Calculated properties

Compound  Space group  System  Theory  Remark  Result  measured
ordered Cd0.25Mg0.75S0.25Te0.75  R3m, no. 160  -  MS0  -  hole mass (harmonic mean over directions) 0.432 m_e  -
MgPb4S3Se2  I4mm, no. 107  -  HSE06  -  calculated band gap 1.2 eV  -
BMn2  I4/mcm, no. 140  under biaxial strain of +2% in the (100) plane  LDA  -  density of states within about 0.2 eV of the Fermi level 0.891 states/eV per atom; energy relative to the unstrained cell 13.21 meV/atom; mean in-plane stress, positive in tension 11.78 GPa  -
Al3CHf6N2  C2/m, no. 12  -  r2SCAN  -  density of states within about 0.4 eV of the Fermi level 0.291 states/eV per atom; highest zone-centre vibration of the computed cell 637.3 cm⁻¹  -
AgAuTeY2  P-6m2, no. 187  at a pressure of 1.5 GPa  r2SCAN  -  calculated band gap 0.0 eV  -
BiSb3SSeTe4  Cm  -  rVV10  -  volume 32 Å³/atom  -
Ge2N2O  Cmc2_1, no. 36  -  LDA  -  volume 13 Å³/atom  volume = 13.68 Å³/atom (diffraction)
ordered Mg0.5Zn0.5Hf0.25Zr1.75  I4mm, no. 107  uniaxial strain ε = +1% along [001]  PBEsol  without LO-TO splitting  top optical phonon 231 cm-1  -
La3S8Y  P1, no. 1  -  PBEsol  -  lowest optical phonon at the zone centre (negative if imaginary) 57.13 cm⁻¹; mean electronic relative permittivity 7.488; long-wavelength refractive index (mean over directions) 2.736  -
BiCdInMg  Pmmm, no. 47  -  mBEEF  -  volume 25 Å³/atom  -
CaGa2SiN4  I-42m  at 12 GPa  PBEsol  without LO-TO splitting  top optical phonon 902 cm-1  -
Mg2S2Se3TeZn4  C2, no. 5  -  r2SCAN  without LO-TO splitting  top optical phonon 340 cm-1  -
AgBi3Se6  P-1, no. 2  -  PBEsol  without LO-TO splitting  top optical phonon 235 cm-1  -
zinc-blende CdTe  F-43m  -  PET-OMat-S (machine-learned potential)  -  mean lattice thermal conductivity at 300 K 5.824 W/(m K); mean lattice thermal conductivity at 300 K with a single isotope of each element 5.929 W/(m K)  thermal conductivity = 5.85 W/(m K) (sphalerite, 300 K)
SnTe  Pnma, no. 62  -  r²SCAN+rVV10  -  longest distance from Sn to its first shell of neighbours 2.983 Å  -
FeAsSiO  P4mm  -  r2SCAN  not the ground state; doubtful: the run may have ended in a false, metastable or unconverged electronic or spin state  energy of formation -0.3 eV/atom  -
Cd2Se3Zn  Imm2, no. 44  -  r2SCAN  -  lowest optical phonon at the zone centre (negative if imaginary) 43.02 cm⁻¹; mean lattice thermal conductivity at 300 K 5.892 W/(m K); mean lattice thermal conductivity at 300 K with a single isotope of each element 6.010 W/(m K)  Cd2Se3Zn (alloy, P63mc): thermal conductivity = 2.449 W/(m K) (295 K, photopyroelectric diffusivity and effusivity)
NScZr  P-6m2, no. 187  -  r2SCAN  -  volume 16 Å³/atom  -
ordered ZrNbAl0.5Ga0.5  Cmcm, no. 63  -  mBEEF  -  volume 19 Å³/atom  -
Ge2O6Zr  P-31m, no. 162  -  r²SCAN+D3(BJ)-ATM  doubtful  mean electron mass 0.90 m_e  -
La2GaSn  Amm2  -  r²SCAN+D3(BJ)  -  density of states within about 0.2 eV of the Fermi level 0.935 states/eV per atom; mean Fermi velocity 2.489 10⁵ m/s  -
Al4AsN2P  R3m, no. 160  -  HSE06  -  energy of formation -0.6 eV/atom  -
AuO2Y  P6_3/mmc, no. 194  -  PBEsol  -  calculated band gap 0.0 eV  -
BaGa2O4  Ama2, no. 40  -  PBEsol+D3  -  mean electron mass 0.36 m_e  -
N3NbTi2  Immm, no. 71  -  PBEsol  -  volume 10 Å³/atom  -
Cs2AuH5  I4mm  -  r2SCAN  -  energy of formation -0.2 eV/atom  -
Ta3Rh5  Cmmm  -  LDA  -  density of states within about 0.4 eV of the Fermi level 0.777 states/eV per atom  -
AsNSc2  P4/mmm, no. 123  -  HSE06  -  lowest optical phonon at the zone centre (negative if imaginary) -236.9 cm⁻¹  -
Cr2Ni3Pt3  Fmmm, no. 69  -  AM05  -  net moment 0.6 μB/atom  -
Zr4Ag3In  P4/mmm  -  PBEsol  -  volume 20 Å³/atom  -
ordered In0.25Al0.75P0.75As0.25  R3m, no. 160  -  PET-OMat-S (machine-learned potential)  -  volume 23 Å³/atom  -
Cd5MgSe3Te3  P3m1  -  PET-MAD-S 1.6+D3(BJ) (machine-learned potential)  -  bulk modulus 43 GPa  -